First-principles data

compound	space group	case	theory	remark	result	measured
Y2CBr2	R-3m, #166	+1.2% shear strain between [11-20] and [0001]	LDA	-	energy relative to the unstrained cell 0.111 meV/atom; shear stress 0.134 GPa	-
Cd4S3Te	Cm	-	LDA	without LO-TO splitting	highest zone-center phonon 286 cm⁻¹	-
GaIn3Sb4	P-4m2, #115	-	HSEsol	-	bulk modulus 50 GPa	-
HgAg2Br2I2	P1, #1	-	PBEsol+D3(BJ)	-	computed smallest direct gap 1.160 eV	-
GeSi3C3Sn	Cm	-	TASK	-	electron effective mass 0.23 electron masses	-
HgCdMg2S2Se2	Pmm2, #25	-	r²SCAN	-	highest zone-centre vibration of the computed cell 335.8 cm⁻¹; energy of mixing from Cd3HgS2Se2 and Mg3HgS2Se2 in the Pmm2 structure 0.842 meV/atom	-
Bi2O2Se (bismuth oxyselenide)	I4/mmm, #139	+1.5% shear strain between [001] and [110]	AM05	-	computed smallest direct gap 1.438 eV	-
SrTiO3	R3c	-	MACE-MPA-0 (machine-learned potential)	-	volume 12.4 Å³ per atom	SrTiO3 (Pm-3m): volume = 11.91 Å³/atom (diffraction)